Calculated properties

Within PBE, a two-dimensional (2D) nanosheet of ordered MoS<sub>1.5</sub>Se<sub>0.5</sub> (remark: doubtful) is found to have an ionization potential (IP) of 6.00 eV.
In the lab, PtCo (P4/mmm) shows an ordered moment of 1.7 μB (for Co, on a powder). Bh PtCo in P-6m2 was studied in PBE, where its D(E) averaged from about 0.2 eV below to about 0.2 eV above E<sub>F</sub> equals 1.014 states/eV per atom, its average band velocity magnitude at E<sub>F</sub> equals 3.583 10⁵ m/s, its spin polarisation of the electronic states near the Fermi level equals -66.29 % and its max. atomic spin moment m<sub>s</sub> equals 1.919 μ_B.
NaCl-type YbTe was studied in HSE06 (remark: 4f levels left out), where its calculated direct band gap equals 3.143 eV.
CoFe in Pm-3m (+1% uniaxial strain along [111]) was studied in PET-OMat-S (machine-learned potential), where its strain energy equals 1.042 meV per atom and its uniaxial normal stress (compression negative) equals 2.872 GPa.
Cd6HgTe7 in R3m (+3% uniaxial strain along [0001]) was studied in Stillinger-Weber (force field), where its strain energy equals 5.419 meV per atom and its uniaxial normal stress (compression negative) equals 1.722 GPa.
Within r2SCAN+D3(BJ)-ATM, monoclinic ordered W<sub>0.25</sub>Mo<sub>0.75</sub>N in P2/m (+2.4% biaxial strain in the (010) plane) is found to have a D(E) averaged from about 0.2 eV below to about 0.2 eV above E<sub>F</sub> of 0.488 states/eV per atom.
Within LDA, tetragonal ordered Ge<sub>0.5</sub>Si<sub>0.5</sub>S<sub>2</sub> in P-4m2 is found to have a lowest optical phonon frequency at Γ (imaginary shown as negative) of 45.05 cm⁻¹.
Within PET-OMAD-S (machine-learned potential), orthorhombic AlCsSeTe in Fmmm is found to have a formation energy from the elements of -0.93 eV per atom.